Simulation summary

iron monosilicide [P6₃/mmc, no. 194] (NiAs-type before relaxation) was studied in TPSS, where its near-Fermi-level density of states (DOS, window half-width ≈ 0.2 eV) equals 0.650 states/eV per atom, its avg. Fermi velocity vF equals 3.439 10⁵ m/s and its spin polarization near EF equals -29.07 %.
Sr2RuNbO6 [I4/m] was studied in PBE, where its near-Fermi-level density of states (DOS, window half-width ≈ 0.2 eV) equals 0.338 states/eV per atom, its spin polarization near EF equals -85.89 % and its largest single-site spin moment (m_max) equals 0.767 Bohr magnetons.
calcite-type ferric borate [R3̄c, no. 167] (spin polarisation off) was studied in r2SCAN, where its near-Fermi-level density of states (DOS, window half-width ≈ 0.2 eV) equals 0.880 states/eV per atom.
Within LDA, HfTiSe₄ [R3̄m, no. 166] (under 6 GPa) is found to have a near-Fermi-level density of states (DOS, window half-width ≈ 0.2 eV) of 0.557 states/eV per atom.
InAlNSb [R3m, no. 160] was studied in LDA, where its near-Fermi-level density of states (DOS, window half-width ≈ 0.2 eV) equals 0.240 states/eV per atom.
TaNBr [R3m] (at 1 GPa) was studied in rev-vdW-DF2, where its near-Fermi-level density of states (DOS, window half-width ≈ 0.2 eV) equals 0.463 states/eV per atom.
Within PBEsol, TiTaFe₂ [Fm3̄m, no. 225] is found to have a near-Fermi-level density of states (DOS, window half-width ≈ 0.2 eV) of 0.782 states/eV per atom, an avg. Fermi velocity vF of 3.499 10⁵ m/s, a spin polarization near EF of 63.10 %, a polycrystalline shear modulus in the Voigt-Reuss-Hill approximation of 79.46 GPa, an E_VRH of 213.2 GPa and a C11 of 341.9 GPa.
Within r2SCAN, Zr₂Ga [I4/mcm, no. 140] is found to have a near-Fermi-level density of states (DOS, window half-width ≈ 0.2 eV) of 0.846 states/eV per atom.
Within PBEsol, NbMo [Cmmm] (+3% biaxial strain in the (100) plane, other dimensions held) is found to have a near-Fermi-level density of states (DOS, window half-width ≈ 0.2 eV) of 0.706 states/eV per atom, an avg. Fermi velocity vF of 6.907 10⁵ m/s, an E_strain of 44.48 meV per atom and a ⟨σ∥⟩ (tension positive) of 14.22 GPa.
Within r2SCAN, Cs2AuGaI6 [P4/mmm] (remark: doubtful) is found to have a near-Fermi-level density of states (DOS, window half-width ≈ 0.2 eV) of 0.116 states/eV per atom.
Experiment gives BiFeO3 (R3c) an ordered moment of 4.11 μB (rhombohedrally distorted perovskite, single crystal, for Fe). rhombohedral BFO [R3c, no. 161] was studied in WC (remark: not the ground state), where its near-Fermi-level density of states (DOS, window half-width ≈ 0.2 eV) equals 0.684 states/eV per atom, its spin polarization near EF equals -50.09 % and its largest single-site spin moment (m_max) equals 3.619 Bohr magnetons.
Within PBE, GeSiCSn [P3m1, no. 156] (under 3 GPa) is found to have a near-Fermi-level density of states (DOS, window half-width ≈ 0.2 eV) of 0.181 states/eV per atom.
Within PBEsol, an isolated sheet of ferrous sulfide (uniaxially strained in-plane by -0.75%, normal to a shortest lattice vector) is found to have a near-Fermi-level density of states (DOS, window half-width ≈ 0.2 eV) of 0.507 states/eV per atom, an E_strain of 0.253 meV per atom and a uniaxial stress (tension positive) of -0.295 N/m.
Within PBE, LiPtCd₂ [Fm3̄m, no. 225] (keeping the LiPtGa₂ lattice) is found to have a near-Fermi-level density of states (DOS, window half-width ≈ 0.2 eV) of 0.276 states/eV per atom and an avg. Fermi velocity vF of 11.75 10⁵ m/s.
When W (Im-3m) is measured, the plasma energy is 6.2 eV (295 K, Drude fit). When W (Im-3m) is measured, the product of resistivity and mean free path is 10.1 10⁻¹⁶ Ω m² (film, by Fuchs' model, Fuchs-Sondheimer fit of resistivity against thickness). W [Im-3m] was studied in PBE, where its near-Fermi-level density of states (DOS, window half-width ≈ 0.2 eV) equals 0.447 states/eV per atom, its avg. Fermi velocity vF equals 8.236 10⁵ m/s, its unscreened plasma energy averaged over polarisation directions equals 7.746 eV and its direction-averaged ρλ equals 8.003 10⁻¹⁶ Ω m².
TaAl [P4/mmm, no. 123] was studied in PBE, where its near-Fermi-level density of states (DOS, window half-width ≈ 0.2 eV) equals 0.365 states/eV per atom.